Calculated properties

Experimentally, unstrained Li3AsO4 (Pnma) has a highest zone-centre phonon of 888 cm⁻¹ (powder, infrared absorption). We ran SevenNet-0 (machine-learned potential) on Li3AsO4 (space group I4/mmm) (on the lattice of Li3TaO4) (remark: without LO-TO splitting) and found that its ω_max(Γ) is 714 1/cm. When CoWP (space group Pnma) (+4.5% shear strain between [100] and [010]) is calculated with r2SCAN+rVV10 (remark: doubtful: the average over energy may be far from the value at the Fermi level itself, and can even change the other way), the DOS near EF (about ±0.4 eV) is 0.592 states/eV per atom.